rhombohedral InGaO3 (R3c); r2SCAN+D3(BJ); harmonic average of the effective mass of holes over crystal directions 1.526 m0; energy of mixing ΔE_mix (reference states: In2O3 and Ga2O3, both in space group R-3c) 19.36 meV/atom
monoclinic IrPtGeSi(010) surface (P21/m), 3.6 Å film; GGA-PBEsol; DOS near EF (about ±0.2 eV) 0.446 states/eV per atom
WZ AlAs(10-10) surface, 10.5 Å film; rSCAN (remark: doubtful: it includes the strain energy of another functional's geometry); specific surface energy 0.75 J/m²
spinel MgAl2S4; r²SCAN; computed energy band gap 2.99 eV; vs experiment: MgAl2S4 (Pnma): band gap = 4.14 eV (single crystal, 300 K, optical energy gap)